Computed values

crystal & symmetry & system & method & theoretical band gap [eV] & experimental value \\
\hline
NaAgAs (sodium silver arsenide) & P6$_3$/mmc & - & DFT-PBE & 0.00 & - \\
wurtzite BN & - & +0.8% biaxial strain in the (10-10) plane & HSE06@PBE & 6.55 & unstrained BN (hexagonal, P63/mmc): band gap 5.8 eV (298 K) \\
NbO (niobium oxide) & Pm$\bar{3}$m & - & WC & 0.00 & band gap 0 eV (a metal, no gap) \\
InAl$_2$Sb$_3$ (indium aluminum antimonide) & P1 & - & DFT-r2SCAN & 1.17 & - \\
CsPbBr3 & Amm2 & - & DFT-r2SCAN & 2.13 & - \\
HfZr$_2$VN$_4$ (hafnium zirconium vanadium nitride) & Pmm2 & - & DFT (LDA) & 0.00 & - \\
Ge2SbGaS5 & P3m1 & - & r2SCAN+rVV10 & 0.27 & - \\
HgS & P63mc & - & HSEsol & 0.36 & HgS (P3121): band gap 2.1 eV (red form) \\
HfSnO4 & Cmmm & +1% biaxial strain in the (001) plane, other dimensions held & GW (G₀W₀@PBE) & 3.74 & - \\
WSe$_2$ (tungsten selenide) & - & freestanding sheet, +6% uniaxial strain in its plane, at right angles to a shortest lattice vector, other dimensions held & DFT-PBEsol & 0.00 & - \\
Na$_2$ZrMoO$_6$ (sodium zirconium molybdenum oxide) & R3 & - & DFT-PBE & 2.02 & - \\
MgIn$_2$O$_4$ (magnesium indium oxide) & I4/mmm & on the lattice of MgLa2O4 & DFT-PBEsol & 0.00 & - \\